Calculated properties

TiSi3C4 (P3m1)
functional: DD-RSH-CAM
calculated bandgap: 1.69 eV

Al3As5B2 (No. 160), under biaxial strain of +2.4% in the (10-10) plane, other dimensions fixed
functional: DFT-HSE06
calculated bandgap: 1.12 eV

ordered In0.5Al0.5As0.25Sb0.75 (No. 25), same cell size and shape as In2Ga2AsSb3
functional: DFT-HSE06
calculated bandgap: 0.99 eV

ordered Ga0.25Al0.75As0.25Sb0.75 (No. 38)
functional: PBE0
calculated bandgap: 1.16 eV

Cd2GeSiAs4 (I-4)
functional: DFT-PBEsol
calculated bandgap: 0.15 eV

CdHg5S4Te2 (No. 156), [11-20] axis strained uniaxially by +3%
functional: DFT-HSE06
calculated bandgap: 0.00 eV

MgTe (Cmc21)
functional: revTPSS
calculated bandgap: 2.77 eV
experiment: MgTe (phase not stated): band gap 3.5 eV (approximate value)

HgLi4Sb2 (No. 166)
functional: AK13
calculated bandgap: 1.31 eV

Gd3HfO (No. 115)
functional: HSE12s
calculated bandgap: 0.00 eV

ordered In1.5Ga0.5Se3 (No. 146)
functional: r2SCAN+D3(BJ)-ATM
calculated bandgap: 0.00 eV

Mg3BN3 (P4/mmm), -3% biaxial strain in the (001) plane
functional: DFT-PBEsol
calculated bandgap: 0.48 eV

tin sesquisulfide (No. 12)
functional: HSEsol
calculated bandgap: 0.00 eV
experiment: Sn2S3 (Pnma): band gap 1.15 eV (powder, optical measurement)